PBE run on trigonal As2 Mn2 Sr1 [P-3m1, trigonal], (11-20) surface, 5.9-Å-thick slab (remark: not the ground state) finished: net magnetization = 1.15 Bohr magnetons per atom
LDA run on FePtNi2 [Pmmm], (110) surface, 6.2 Å film finished: net magnetization = 1.13 Bohr magnetons per atom
PBEsol run on Heusler MnCo2Si [Fm-3m], (110) surface, 7.9 Å film finished: net magnetization = 1.09 Bohr magnetons per atom
PBE run on Cu, (111)-oriented film, about 8 Å thick, with iron in place of the outermost copper finished: net magnetization = 1.30 Bohr magnetons per atom
WC run on orthorhombic Al6 Co2 Ni1 Pt1 Rh2 [Imm2, orthorhombic] finished: net magnetization = 0.12 Bohr magnetons per atom
PBEsol run on monoclinic Co1 Ru1 Si2 [P2_1, monoclinic], (1 0 0) surface, 4.6-Å-thick slab finished: net magnetization = 0.04 Bohr magnetons per atom
PBEsol run on tetragonal As2 Ba1 Mn1 Nb1 [I-4m2, tetragonal], (1 0 0) surface, 8.0-Å-thick slab (remark: doubtful) finished: net magnetization = 0.34 Bohr magnetons per atom
LDA run on Mn1 O1, (001)-oriented film, about 11 Å thick, with copper in place of the outermost manganese finished: net magnetization = 1.30 Bohr magnetons per atom
PBE run on Heusler MnFe2Si finished: net magnetization = 0.75 Bohr magnetons per atom [experiment: saturation moment per atom = 0.6 μB (L2_1, 5 K, bulk, prepared at 900 C)]
PBE run on thiospinel FeSc2S4 finished: net magnetization = 0.57 Bohr magnetons per atom
PBEsol run on tetragonal Co5 Fe4 Ni1 Ru2 [I4/mmm, tetragonal] finished: net magnetization = 1.22 Bohr magnetons per atom
PBEsol run on SrCuFeO3 [Amm2], (010) surface, 5.9 Å film finished: net magnetization = 0.61 Bohr magnetons per atom
PBE run on rhombohedral O3 Ti1 Y1 [R3c, rhombohedral] finished: net magnetization = 0.20 Bohr magnetons per atom [experiment: O3 Ti1 Y1 (orthorhombic GdFeO3-type perovskite, Pnma): saturation moment per atom = 0.168 μB (single crystal, 5 K, SQUID magnetometry)]
RPBE run on FeCu [P4/mmm], (110) surface, 7.0 Å film finished: net magnetization = 1.37 Bohr magnetons per atom
LDA run on tetragonal Fe2 Ni1 Ru1 [P4/mmm, tetragonal] finished: net magnetization = 1.50 Bohr magnetons per atom
LDA run on tetragonal Fe6 Ge1 Pt1 [P4/mmm, tetragonal] finished: net magnetization = 1.73 Bohr magnetons per atom
PBEsol run on PtNi2 [P2/m], (001) surface, 12.5 Å film finished: net magnetization = 0.55 Bohr magnetons per atom
PBEsol run on cubic Ce1 La1 Mg2 [Fm-3m, cubic] finished: net magnetization = 0.23 Bohr magnetons per atom
LDA run on rhombohedral Ag1 Cr1 Se1 Te1 [R3m, rhombohedral], (11-20) surface, 5.6-Å-thick slab finished: net magnetization = 0.75 Bohr magnetons per atom
PBEsol run on monoclinic Fe6 Mn1 [C2/m, monoclinic], (1 0 0) surface, 13.1-Å-thick slab finished: net magnetization = 2.12 Bohr magnetons per atom
LDA run on trigonal Co2 Pd1 [P-3m1, trigonal], (11-20) surface, 3.9-Å-thick slab finished: net magnetization = 1.35 Bohr magnetons per atom
LDA run on Fe1 Si1, (10-10)-oriented film, about 7 Å thick, with lead in place of the outermost silicon finished: net magnetization = 0.56 Bohr magnetons per atom
PBE run on rutile MoO2, (1 0 0) surface, 4.7-Å-thick slab (remark: doubtful: the cells may be in different spin or electronic states, so their differences needn't come from the stated change) finished: net magnetization = 0.49 Bohr magnetons per atom
PBE run on ThCr2Si2-type LaCo2P2 [I4/mmm, tetragonal] finished: net magnetization = 0.18 Bohr magnetons per atom [experiment: net moment = 0.184 μB/atom (at 2 K, from Arrott plots of the magnetisation, on a single crystal)]